Simulation summary

[PBE] bismuth vanadium tetraoxide (BiVO4) (P2/m): isotropic shear modulus μ (Hill approximation) = 49.64 GPa, modulus of elasticity (Hill average) = 133.9 GPa, Poisson's ratio from the Hill-averaged bulk and shear moduli = 0.348, polycrystalline longitudinal sound velocity = 5.631 km/s, vt (polycrystal) = 2.716 km/s, ΘD (elastic) = 383.4 K
[MACE-MPA-0 (machine-learned potential)] Bi2FeAlO6 (R3): isotropic shear modulus μ (Hill approximation) = 48.38 GPa, modulus of elasticity (Hill average) = 125.8 GPa, C11 = 220.6 GPa, C12 = 106.3 GPa, C13 = 38.16 GPa, C33 = 164.8 GPa
[AM05] wurtzite gallium mononitride: isotropic shear modulus μ (Hill approximation) = 109.3 GPa, modulus of elasticity (Hill average) = 274.3 GPa, C11 = 345.1 GPa, C12 = 123.9 GPa, C13 = 89.14 GPa [lab value: shear modulus = 121 GPa (wurtzite, single crystal, indentation), Young's modulus = 295 GPa (nanoindentation), C11 = 390 GPa (wurtzite, single crystal, bulk), C12 = 145 GPa (wurtzite, single crystal, bulk), C13 = 106 GPa (single crystal, 300 K)]
[MACE-MPA-0 (machine-learned potential)] NbRuCuAl (Pmmm) (remark: doubtful: it relaxed to a cell whose proportions differ from the given one's by over 8%): isotropic shear modulus μ (Hill approximation) = 42.00 GPa, modulus of elasticity (Hill average) = 117.1 GPa, Poisson's ratio from the Hill-averaged bulk and shear moduli = 0.394, polycrystalline longitudinal sound velocity = 5.445 km/s, vt (polycrystal) = 2.279 km/s, ΘD (elastic) = 314.0 K
[SevenNet-0+D3(BJ) (machine-learned potential)] Bi1 O6 Sc3 (R3): isotropic shear modulus μ (Hill approximation) = 59.72 GPa, modulus of elasticity (Hill average) = 157.5 GPa, C11 = 251.1 GPa, C12 = 131.3 GPa, C13 = 97.65 GPa, C33 = 178.3 GPa
[SevenNet-l3i5 (machine-learned potential)] Cd1 Cl6 Pt1 (R-3): isotropic shear modulus μ (Hill approximation) = 11.42 GPa, modulus of elasticity (Hill average) = 30.35 GPa, C11 = 44.30 GPa, C12 = 19.49 GPa, C13 = 22.40 GPa, C33 = 48.53 GPa
[PBEsol] Bi1 Nb1 O6 Sr2 (Amm2): isotropic shear modulus μ (Hill approximation) = 10.59 GPa, modulus of elasticity (Hill average) = 29.19 GPa, Poisson's ratio from the Hill-averaged bulk and shear moduli = 0.379, polycrystalline longitudinal sound velocity = 3.608 km/s, vt (polycrystal) = 1.595 km/s
[MACE-MPA-0 (machine-learned potential)] Hg2 Pb1 S5 Zn2 (Imm2): isotropic shear modulus μ (Hill approximation) = 11.97 GPa, modulus of elasticity (Hill average) = 32.95 GPa, Poisson's ratio from the Hill-averaged bulk and shear moduli = 0.376, polycrystalline longitudinal sound velocity = 3.184 km/s, vt (polycrystal) = 1.418 km/s, ΘD (elastic) = 162.7 K
[MACE-MPA-0 (machine-learned potential)] CsCl-type RuSi (Pm-3m), on the lattice of RuAl: isotropic shear modulus μ (Hill approximation) = 72.79 GPa, modulus of elasticity (Hill average) = 192.2 GPa, C11 = 365.4 GPa, C12 = 84.74 GPa, C44 = 45.38 GPa
[SevenNet-0 (machine-learned potential)] Ni3SeO6 (R3) (remark: not the ground state): isotropic shear modulus μ (Hill approximation) = 68.90 GPa, modulus of elasticity (Hill average) = 179.7 GPa, C11 = 264.5 GPa, C12 = 131.8 GPa, C13 = 92.02 GPa, C33 = 228.0 GPa
[MACE-MPA-0 (machine-learned potential)] Al4 Ga3 N8 Y1 (Cm): isotropic shear modulus μ (Hill approximation) = 75.03 GPa, modulus of elasticity (Hill average) = 195.1 GPa, Poisson's ratio from the Hill-averaged bulk and shear moduli = 0.300, polycrystalline longitudinal sound velocity = 7.625 km/s, vt (polycrystal) = 4.077 km/s, ΘD (elastic) = 593.6 K
[MACE-MPA-0 (machine-learned potential)] Co5 Mg3 O8 (P3m1) (remark: not the ground state): isotropic shear modulus μ (Hill approximation) = 48.93 GPa, modulus of elasticity (Hill average) = 131.5 GPa, C11 = 218.2 GPa, C12 = 124.2 GPa, C13 = 99.35 GPa, C33 = 188.4 GPa